Computed values

In7HgCaSr [No. 99]; DFT (r2SCAN); mean atomic volume 28.1 Å^3/atom
Ni8Cs9O17 [No. 1]; DFT (r2SCAN); E_f -1.27 eV atom⁻¹
IrSbTe [No. 198]; hybrid DFT (HSE06); calculated energy gap 1.23 eV
Ag3Sb [No. 63]; DFT-PBEsol; E_f 0.03 eV atom⁻¹ [lab value: Ag3Sb (Pmm2): formation enthalpy 0.841 kJ/mol (298.15 K, solid-state galvanic cell)]
CoMgSr3O6 [No. 167]; r²SCAN+U (remark: the magnetic order is undecided); net spin moment 0.45 μB per atom
TaEu2O2N2 [No. 139]; r²SCAN+rVV10; largest local moment 6.33 μB; μ_0M_s 1.53 T; magnitude of the spin polarisation P at the Fermi energy 100 %; ferromagnetic stabilization energy relative to the lowest competing magnetic order 6 meV per magnetic atom
NbVSi [P-62m]; DFT (r2SCAN); mean atomic volume 14.9 Å^3/atom
LaCa2NaS4 [No. 65]; an optimally tuned hybrid (PBE-based); optimally tuned short-range exact-exchange fraction 35.3 %; mean-square spread of the Wannier orbital chosen for optimal tuning 2.35 Å²
CrPdKF6 [No. 74]; r²SCAN+U; net spin moment 0.11 μB per atom
K3RbS2 [No. 160]; DFT (r2SCAN); mean atomic volume 35.4 Å^3/atom
ZnBaGe2Se6 [No. 144], spin polarisation off; HSEsol; E_f -0.85 eV atom⁻¹
CsRb3F4 [Pm-3m]; DFT-PBE; mean atomic volume 25.1 Å^3/atom
Al3CuNi2Zr3 [No. 189]; DFT (r2SCAN); mean atomic volume 16.1 Å^3/atom
AuCs5As2 [No. 166]; the study of doping limits (r²SCAN+rVV10, against HSE06's band edges); depth of the n-type pinning level below the bottom of the conduction band 0.75 eV
Ni2Sr2O3F2 [No. 69], transition: Néel; r²SCAN fit to orders, Monte Carlo; Néel temperature TN from a fit to the energies of magnetic orderings 509 K
MnSb2S4 [No. 11]; r²SCAN+rVV10; net spin moment 0.00 μB per atom
TiIn2Br6 [No. 128]; DFT (r2SCAN); mean atomic volume 30.7 Å^3/atom
Rb8O2Br6 [No. 139]; DD-r²SCANH with spin-orbit coupling; lowest direct band-to-band transition energy minus band gap in DD-r2SCANH 0.02 eV
RbFeSO5 [P21]; a learned potential, on a structure that the potential relaxed and DFT didn't; mean atomic volume of the structure optimised with a machine-learned potential and not with DFT 16.69 Å^3/atom; ΔEf with both energy and relaxation from an ML potential instead of DFT -1.834 eV atom⁻¹; MLP-predicted formation energy with respect to competing phases for a structure relaxed by the MLP only, without DFT 63 meV per atom
La8Te3I8 [No. 166]; DFT (r2SCAN); E_f -1.59 eV atom⁻¹
chalcopyrite ZnSiP2 [I-42d]; r²SCAN+rVV10; density 3.44 g/cm3; energy relative to competing phases -161 meV per atom; cohesive energy 3.79 eV atom⁻¹ [lab value: density 3.35 g/cm³ (chalcopyrite, pycnometric)]
TlScS2 [R3m]; hybrid DFT (HSE06); mean atomic volume 23.4 Å^3/atom
Ag2LaLiP2 [No. 164]; hybrid DFT (HSE06); mean atomic volume 18.8 Å^3/atom
FrSbS2 [No. 14]; r²SCAN+rVV10; density 4.58 g/cm3; energy relative to competing phases 31 meV per atom